First-principles data

At the DFT (PBEsol) level, tetragonal cesium sodium copper sulfide (CsNa2CuS2) (#139) (remark: without LO-TO splitting) shows a maximum zone-center phonon frequency (no LO-TO splitting) of 425 cm⁻¹.
According to hybrid DFT (HSE06), a (100) slab of monoclinic Pd3Cu7 intermetallic (#12) (6.4 Å thick film) (remark: doubtful) has a D(E) averaged from about 0.2 eV below to about 0.2 eV above E_F of 0.210 states/eV per atom.
According to DFT (r2SCAN), a neutral Zn interstitial in Zr4ZnN3 (P63/mmc) (48-atom cell) has a maximum change in position of a host atom of 1.329 Å.
At the TPSSh level, monoclinic barium strontium sulfide (BaSrS12) (#5) shows a calculated E_g of 2.30 eV.
According to vdW-DF2, the (100) surface of La2YNi2B2N3 (I4/mmm) (5.5 Å film) has an E_vac − E_F of 3.40 eV.
At the HSE06+D3(BJ) level, a sheet of monoclinic tin titanium niobium sulfide (SnTiNb2S8) (#8) (N = 2 layers) shows an E_vac − E_F of 5.97 eV.
At the hybrid DFT (HSE06) level, neutral Vac_Y (next to 3 C) in monoclinic Y6C2N (#12) (vs. pure elements, 36 atoms/cell) (remark: doubtful: it includes the strain energy of another functional's geometry) shows a formation enthalpy of 3.79 eV.
According to DFT (r2SCAN), S substituting for O (6-fold site) in Sr6ZrO8 (Fm-3m) (12.5% S) has a calculated widest band gap in the vicinity of the Fermi level of 3.869 eV and a calculated gap between the highest occupied and lowest unoccupied levels of 3.869 eV.
At the DFT (PBEsol) level, triclinic tin germanide (SnGe5) (#1) shows a D(E) averaged from about 0.4 eV below to about 0.4 eV above E_F of 0.061 states/eV per atom.
According to DFT (PBEsol), the (101) surface of EuFe2P2 (I4/mmm) (10.6 Å film) has an E_vac − E_F of 4.75 eV.
At the DFT-LDA level, the (100) surface of Mo5Ag (P2/m) (10.7 Å film) shows a D(E) averaged from about 0.2 eV below to about 0.2 eV above E_F of 0.795 states/eV per atom.
According to hybrid DFT (HSE06), neutral Vac_Ca in tetragonal calcium nickel silver antimonide (Ca2Ni3AgSb4) (#115) (vs. pure elements, 30 atoms/cell) (remark: doubtful: it includes the strain energy of another functional's geometry) has a formation enthalpy of 3.31 eV.
At the DFT (PBEsol) level, neutral Vac_Zr in cubic ZrNiCu4 intermetallic (#216) (vs. pure elements, 24 atoms/cell) shows a formation enthalpy of 4.15 eV.
According to DFT (r2SCAN), cubic Bi2Pd intermetallic (#225) has a V/N of 26.3 Å³/atom. As measured, Bi2Pd (I4/mmm) has a volume of 24.46 Å³/atom (diffraction).
At the vdW-DF3-opt2 level, rhombohedral Ti2Mo5 intermetallic (#166) shows a D(E) averaged from about 0.4 eV below to about 0.4 eV above E_F of 0.792 states/eV per atom.
At the r2SCAN+D3(BJ)+SOC level, Zn_Au in tetragonal YAu2 intermetallic (#139) (substituted fraction x = 1/18) (remark: doubtful: it includes the strain energy of another functional's geometry) shows a ΔE_sub of 0.90 eV.
At the r2SCAN+D3(BJ) level, Cr_Ga (site 1 of 2) in 3R-GaSe (substituted fraction x = 1/14) shows a total magnetic moment per cell of 3 Bohr magnetons and a maximum spin magnetic moment on a single atom of 3.182 Bohr magnetons.
At the DFT-LDA level, a (010) slab of monoclinic Ca2AgCu2 intermetallic (#15) (11.1 Å thick film) shows a D(E) averaged from about 0.2 eV below to about 0.2 eV above E_F of 0.525 states/eV per atom.
According to DFT (r2SCAN), Ti6In2N (P4/mmm) has a formation energy from the elements of -0.62 eV atom⁻¹.
At the DFT (r2SCAN) level, Bi substituting for Ge (site 1 of 4) in Ge4Si5C3 (P3m1) (1 in 12) shows a D(E) averaged from about 0.4 eV below to about 0.4 eV above E_F of 0.106 states/eV per atom.
According to DFT (r2SCAN), a (110) slab of orthorhombic Zr3Ga5 intermetallic (#63) (11.0 Å thick film) has a γ_surf of 1.69 J m-2.
According to DFT (r2SCAN), orthorhombic FePtPdNi5 intermetallic (#38) (remark: doubtful: the average over energy may be far from the value at the Fermi level itself, and can even change the other way) has a spin polarization near the Fermi level of -67.91 %.
At the hybrid DFT (HSE06) level, davemaoite (CaSiO3) (#221) shows a B_0 of 244 GPa. Measurements on it find a bulk modulus of 236 GPa (cubic perovskite, 300 K, isothermal, compression).
According to hybrid DFT (HSE06), neutral In_P (next to 2 Al and 2 In) in monoclinic Al2In2N3P (#6) (vs. pure elements, 32 atoms/cell) (remark: doubtful: it includes the strain energy of another functional's geometry) has a formation enthalpy of 2.75 eV.
According to HSE06+D3(BJ), neutral Se_S (site 3 of 3) in trigonal Sn4S3SeTe4 (#156) (vs. pure elements, 36 atoms/cell) (remark: doubtful: it includes the strain energy of another functional's geometry) has a formation enthalpy of 0.00 eV.
According to RPA@r2SCAN, WGe2 (Cmcm) has a formation energy from the elements of 0.29 eV atom⁻¹.
According to rev-vdW-DF2, a (110) slab of tetragonal RhCu4Zn5 intermetallic (#123) (6.3 Å thick film) has a D(E) averaged from about 0.2 eV below to about 0.2 eV above E_F of 0.360 states/eV per atom.
According to DFT (PBEsol), MnAgAl2 (P4/mmm) has a magnetic moment per atom of 0.47 μB per atom.
According to DFT (PBEsol), neutral Vac_N (site 5 of 8) in monoclinic Al4GaB3N8 (#8) (48-atom supercell) has a total magnetic moment per cell of 1 Bohr magnetons and a maximum spin magnetic moment on a single atom of 0.057 Bohr magnetons.
According to hybrid DFT (HSE06), tetragonal tantalum tungsten carbide (Ta2WC3) (#139) has a calculated E_g of 0.00 eV.
At the r2SCAN+D3(BJ) level, P substituting for S (site 4 of 5) in ZrMo3S5Te3 (P3m1) (1 in 20) (remark: doubtful) shows a D(E) averaged from about 0.4 eV below to about 0.4 eV above E_F of 0.266 states/eV per atom, a total magnetic moment per cell of 0.000 Bohr magnetons, a maximum spin magnetic moment on a single atom of 0.000 Bohr magnetons and a spin polarization near the Fermi level of 18.84 %.
According to DFT (PBEsol), a (010) slab of orthorhombic barium oxide (BaO3) (#41) (10.7 Å thick film) has a calculated minimum direct band gap of 2.432 eV.